Calculations on an In3P2As(11-20) slab (P3m1) (4.2 Å slab) with HSE06@PBE yield a theoretical energy band gap of 2.28 eV. Calculations on ordered Ta0.25Nb0.75 (Fm-3m) with GGA-PBE yield a density of states within about 0.4 eV of the Fermi energy of 1.387 states/eV per atom. With GGA-PBE, we obtain for a Ga-for-Si substitution in zirconium silicate (ZrSiO4) (F-43m) (1 of 4 replaced) a total magnetization of the cell of 0.986 μB and a largest local spin magnetic moment μ_spin of 0.064 μB. With WC, we obtain for ordered Ta0.25Nb0.75N (P-6m2) a density of states within about 0.4 eV of the Fermi energy of 0.201 states/eV per atom. With revPBE, we obtain for NaAu2 intermetallic (I41/amd) (with -0.5% equibiaxial strain applied parallel to (001)) a density of states within about 0.4 eV of the Fermi energy of 0.270 states/eV per atom. With GGA-PBEsol, we obtain for a (110) film of RuNiAl2 (about 10 Å thick, with Si for the outermost Al) a mean nearest-neighbor separation of 2.464 Å, a thickness d from the bottommost to the topmost atom of 8.383 Å and a first-neighbor distance from a substitutional site to the film's host atoms of 2.425 Å. Calculations on InGaS2 (P63mc) with PBE+D3 (remark: doubtful: it includes the strain energy of another functional's geometry) yield a formation enthalpy of -0.63 eV/atom. With GGA-PBEsol, we obtain for Li2HfVO4 (P4/mmm) a density of states within about 0.4 eV of the Fermi energy of 0.263 states/eV per atom, a spin polarisation near the Fermi level of 44.20 % and a largest local spin magnetic moment μ_spin of 1.697 μB. Calculations on ordered Hf0.5Ti0.5Si (P21/m) with GGA-PBEsol (remark: doubtful: it includes the strain energy of another functional's geometry) yield a formation enthalpy of -0.85 eV/atom. In the lab, undoped GeO2 (rutile, P42/mnm) shows a band gap of 4.68 eV. With HSE06@PBE, we obtain for a neutral Ge vacancy in germanium dioxide (GeO2) (P43212) (24-atom supercell) (remark: doubtful) a theoretical largest gap near E_F of 2.352 eV. Calculations on a neutral lattice vacancy in alpha-arsenic (vs. pure elements, 32 atoms/cell) with MACE-MPA-0+D3(BJ) (machine-learned potential) (remark: doubtful: it relaxed to a cell whose proportions differ from the given one's by over 8%) yield an energy of formation of 1.43 eV. In the lab, bulk Te (P3121) shows a band gap of 0.33 eV (298 K). Calculations on a trigonal tellurium(0001) slab (P3121) (6.0 Å slab) with GGA-PBE yield a theoretical energy band gap of 0.42 eV. In the lab, bulk CrSb (P63/mmc) shows a band gap of 0 eV (a metal, no gap). With GGA-PBE, we obtain for a NiAs-type chromium antimonide(10-10) slab (P63/mmc) (7.0 Å slab) a theoretical energy band gap of 0.00 eV. Calculations on lithium cobalt iron germanide (LiCo3Fe3Ge4) (R3m) with rSCAN yield a density of states within about 0.4 eV of the Fermi energy of 0.639 states/eV per atom, a spin polarisation near the Fermi level of -35.78 % and a largest local spin magnetic moment μ_spin of 2.494 μB. With GGA-PBE, we obtain for a (010)-oriented surface of rubidium silver hafnium telluride (RbAgHfTe3) (P21/m) (4.2 Å slab) a theoretical energy band gap of 1.46 eV. Calculations on yttrium indium aluminum oxide (YInAl2O6) (R3) with GGA-PBE yield a v_L (polycrystal) of 7.274 km/s, a transverse sound velocity v_t of the polycrystalline aggregate of 3.822 km/s and a Debye temperature derived from elastic moduli of 568.2 K. With GGA-PBEsol, we obtain for a neutral Mo-on-W antisite in a sheet of WMo2S6 (36-atom cell, from the pure elements) an energy of formation of -0.16 eV. With GGA-PBE, we obtain for an atomically thin sheet of hafnium zirconium platinum sulfide (HfZrPtS6) a mean nearest-neighbor separation of 2.468 Å, a thickness d from the bottommost to the topmost atom of 2.904 Å, a lattice parameter a of 6.181 Å, an average distance from Pt to its 6 nearest neighbors of 2.441 Å and an average distance from Zr to its 6 nearest neighbors of 2.575 Å. With GGA-PBEsol, we obtain for a neutral Cr vacancy in titanium chromium carbide (TiCrC2) (R-3m) (28-atom supercell) a density of states within about 0.4 eV of the Fermi energy of 0.491 states/eV per atom. With DFT-LDA, we obtain for a P-for-S substitution in ordered SnS1.5Te0.5 (R-3m) (1 of 12 replaced) a substitution energy of 1.73 eV. As measured, AuCd (phase not stated) has a formation enthalpy of -9.28 kcal/mol (298.15 K). Calculations on AuCd intermetallic (P-6m2) with GGA-PBE (remark: doubtful: it includes the strain energy of another functional's geometry) yield a formation enthalpy of -0.08 eV/atom. With GGA-PBEsol, we obtain for a (110)-oriented surface of Fe2CoNi intermetallic (Pmmm) (4.1 Å slab) an electron work function of 4.71 eV. With GW (G₀W₀@PBEsol), we obtain for ordered Sc0.5Al0.5N (Pmn21) a theoretical energy band gap of 2.65 eV. When SiO2 (amorphous) is measured, the mean surface energy is 0.259 J/m² (296 K, surface enthalpy, dried precipitated silica gel, heat of solution calorimetry). Calculations on a rutile-type silica(101) slab (4.5 Å slab) with rVV10 (remark: doubtful: it includes the strain energy of another functional's geometry) yield a surface energy γ of 1.09 J/m2. Calculations on a neutral Se vacancy (site 1 of 3) in a sheet of ordered GeS0.5Se1.5 (36-atom supercell) with r2SCAN meta-GGA (remark: doubtful) yield an electron work function of 5.22 eV. With GGA-PBEsol, we obtain for a (110)-oriented surface of nickel(II) sulfide (NiS) (Fm-3m) (9.9 Å slab) a mean nearest-neighbor separation of 2.240 Å, a film thickness (nucleus to nucleus) of 8.146 Å and a shortest interatomic distance of 2.183 Å. Calculations on the (100) surface of AuCuSn8 (C222) (10.0 Å film) with GGA-PBE yield a surface energy γ of 0.49 J/m2. With mBJ, we obtain for hafnium zirconium titanium oxide (Hf2ZrTiO8) (I-42m) a theoretical largest gap near E_F of 4.266 eV and a theoretical gap between the highest occupied and lowest unoccupied levels of 4.266 eV. Calculations on a neutral Cd vacancy in MgCdZnO3 (P3m1) (24-atom cell) with GGA-PBEsol yield a total magnetization of the cell of 2 μB and a largest local spin magnetic moment μ_spin of 0.245 μB. Calculations on a zincblende cadmium oxide(110) slab (9.1 Å slab) with HSE06 hybrid DFT yield an ionization potential of 6.56 eV. Calculations on a neutral N vacancy (next to 2 Ge and 2 Si) in Ge2SiN4 (Imma) (28-atom supercell) with LAK yield a theoretical largest gap near E_F of 1.562 eV and a theoretical gap between the highest occupied and lowest unoccupied levels of 0.000 eV. Measurements on ZnS (R3m) find a = 3.82, c = 46.8 Å (15R, hexagonal axes). Calculations on 18R-zinc sulfide (R3m) with GGA-PBEsol yield a lattice parameter a of 3.787 Å and a c lattice constant of 55.76 Å.